According to r²SCAN, RhPtBe<sub>2</sub> [Fm-3m, #225] has a minimum over directions of the r2SCAN phonon-limited resistivity ρ at 300 K of 2.75 μΩ-cm.

At the r²SCAN level, CaF2-type platinum dialuminide shows a minimum over directions of the r2SCAN phonon-limited resistivity ρ at 300 K of 6.92 μΩ-cm, a r2SCAN electrical resistivity anisotropy ratio (max/min) of 1, an electron-phonon resistivity at 77 K in the Ziman approximation of 1.00 μΩ-cm, a phonon-limited (1/ρ)(dρ/dT) at T = 300 K from r2SCAN of 0.38 % per K, a Drude relaxation time at 300 K (r2SCAN) of 10.6 fs and an unscreened plasma frequency ω<sub>p</sub> from the r²SCAN functional of 8.17 eV.

According to r²SCAN, La<sub>2</sub>PSe [R-3m, #166] has a minimum over directions of the r2SCAN phonon-limited resistivity ρ at 300 K of 20.16 μΩ-cm, a r2SCAN electrical resistivity anisotropy ratio (max/min) of 1.19, a Ziman resistivity ρ<sub>e</sub>-ph at T = 77 K (r²SCAN) of 3.45 μΩ-cm, a phonon-limited (1/ρ)(dρ/dT) at T = 300 K from r2SCAN of 0.361 % per K, a Drude relaxation time at 300 K (r2SCAN) of 14.3 fs and an unscreened plasma frequency ω<sub>p</sub> from the r²SCAN functional of 4.01 eV.

At the r²SCAN level, Sr<sub>2</sub>Au [I4/mmm, #139] shows a minimum over directions of the r2SCAN phonon-limited resistivity ρ at 300 K of 16.03 μΩ-cm, a r2SCAN electrical resistivity anisotropy ratio (max/min) of 1.09, a Ziman resistivity ρ<sub>e</sub>-ph at T = 77 K (r²SCAN) of 3.89 μΩ-cm, a phonon-limited (1/ρ)(dρ/dT) at T = 300 K from r2SCAN of 0.34 % per K, a Drude relaxation time at 300 K (r2SCAN) of 14.8 fs and an unscreened plasma frequency ω<sub>p</sub> from the r²SCAN functional of 4.41 eV.

At the r²SCAN level, YMgHgIn [F-43m] shows a minimum over directions of the r2SCAN phonon-limited resistivity ρ at 300 K of 25.10 μΩ-cm, a r2SCAN electrical resistivity anisotropy ratio (max/min) of 1, a Ziman resistivity ρ<sub>e</sub>-ph at T = 77 K (r²SCAN) of 5.24 μΩ-cm, a phonon-limited (1/ρ)(dρ/dT) at T = 300 K from r2SCAN of 0.345 % per K, a Drude relaxation time at 300 K (r2SCAN) of 10.8 fs and an unscreened plasma frequency ω<sub>p</sub> from the r²SCAN functional of 4.25 eV.

According to r²SCAN, C49 titanium disilicide has a minimum over directions of the r2SCAN phonon-limited resistivity ρ at 300 K of 13.06 μΩ-cm, a r2SCAN electrical resistivity anisotropy ratio (max/min) of 2.86, a Ziman resistivity ρ<sub>e</sub>-ph at T = 77 K (r²SCAN) of 1.02 μΩ-cm, a phonon-limited (1/ρ)(dρ/dT) at T = 300 K from r2SCAN of 0.438 % per K, a Drude relaxation time at 300 K (r2SCAN) of 26.0 fs and an unscreened plasma frequency ω<sub>p</sub> from the r²SCAN functional of 3.32 eV. In the lab, TiSi2 (Fddd) shows a plasma energy of 4.2 eV (Drude fit to optical constants).

According to r²SCAN, CaCu<sub>2</sub>Ge<sub>2</sub> [I4/mmm, #139] has a minimum over directions of the r2SCAN phonon-limited resistivity ρ at 300 K of 7.24 μΩ-cm, a r2SCAN electrical resistivity anisotropy ratio (max/min) of 1.67, a Ziman resistivity ρ<sub>e</sub>-ph at T = 77 K (r²SCAN) of 1.61 μΩ-cm, a phonon-limited (1/ρ)(dρ/dT) at T = 300 K from r2SCAN of 0.36 % per K, a Drude relaxation time at 300 K (r2SCAN) of 13.8 fs and an unscreened plasma frequency ω<sub>p</sub> from the r²SCAN functional of 5.99 eV.

At the r²SCAN level, Zr2CN [P4/mmm] shows a minimum over directions of the r2SCAN phonon-limited resistivity ρ at 300 K of 12.82 μΩ-cm, a r2SCAN electrical resistivity anisotropy ratio (max/min) of 1.19, an electron-phonon resistivity at 77 K in the Ziman approximation of 1.02 μΩ-cm, a phonon-limited (1/ρ)(dρ/dT) at T = 300 K from r2SCAN of 0.47 % per K, a Drude relaxation time at 300 K (r2SCAN) of 8.9 fs and an unscreened plasma frequency ω<sub>p</sub> from the r²SCAN functional of 6.18 eV.

According to r²SCAN, LiPdTe [F-43m, #216] has a minimum over directions of the r2SCAN phonon-limited resistivity ρ at 300 K of 19.95 μΩ-cm.

According to r²SCAN, LiNi<sub>2</sub>Si [Fm-3m, #225] has a minimum over directions of the r2SCAN phonon-limited resistivity ρ at 300 K of 6.36 μΩ-cm, a r2SCAN electrical resistivity anisotropy ratio (max/min) of 1, a Ziman resistivity ρ<sub>e</sub>-ph at T = 77 K (r²SCAN) of 0.81 μΩ-cm, a phonon-limited (1/ρ)(dρ/dT) at T = 300 K from r2SCAN of 0.385 % per K, a Drude relaxation time at 300 K (r2SCAN) of 15.8 fs and an unscreened plasma frequency ω<sub>p</sub> from the r²SCAN functional of 6.98 eV.

At the r²SCAN level, Sr<sub>2</sub>As [R-3m, #166] shows a minimum over directions of the r2SCAN phonon-limited resistivity ρ at 300 K of 43.58 μΩ-cm, a r2SCAN electrical resistivity anisotropy ratio (max/min) of 5.79, a Ziman resistivity ρ<sub>e</sub>-ph at T = 77 K (r²SCAN) of 13.21 μΩ-cm, a phonon-limited (1/ρ)(dρ/dT) at T = 300 K from r2SCAN of 0.342 % per K, a Drude relaxation time at 300 K (r2SCAN) of 19.6 fs and an unscreened plasma frequency ω<sub>p</sub> from the r²SCAN functional of 2.04 eV.

At the r²SCAN level, CaNi<sub>2</sub>P<sub>2</sub> [I4/mmm, #139] shows a minimum over directions of the r2SCAN phonon-limited resistivity ρ at 300 K of 9.62 μΩ-cm, a r2SCAN electrical resistivity anisotropy ratio (max/min) of 1.91, an electron-phonon resistivity at 77 K in the Ziman approximation of 1.79 μΩ-cm, a phonon-limited (1/ρ)(dρ/dT) at T = 300 K from r2SCAN of 0.38 % per K, a Drude relaxation time at 300 K (r2SCAN) of 15.7 fs and an unscreened plasma frequency ω<sub>p</sub> from the r²SCAN functional of 4.70 eV.